Computed values

crystal  symmetry  system  method  mean atomic volume [Å³/atom]  measured
rock salt CdO  -  -  PBE+U  13.6  volume = 12.95 Å³/atom (diffraction)
rhombohedral SrGeO3  #155  -  rigid-ion Morse (force field)  12.6  SrGeO3 (C2/c): volume = 15.91 Å³/atom (293 K, diffraction)
calcite-type MgCO3  -  +2% biaxial strain in the (0001) plane  DFT-PBE  9.9  unstrained MgCO3 (R-3c): volume = 9.31 Å³/atom (diffraction)
hexagonal ordered Hf0.5Zr0.5N  #187  -  DFT-PBEsol  11.6  -
cubic RbLiSe  #216  -  DFT-PBE  33.7  -
tetragonal K3NbO8  #121  -2% biaxial strain in the (110) plane  PET-OMAD-S (machine-learned potential)  14.6  -
tetragonal KLaNb2O6  #123  -  DFT-PBE  13.3  -
Hf3Co4Ni2Si6  F222  -0.5% biaxial strain in the (001) plane  DFT-PBEsol  13.1  -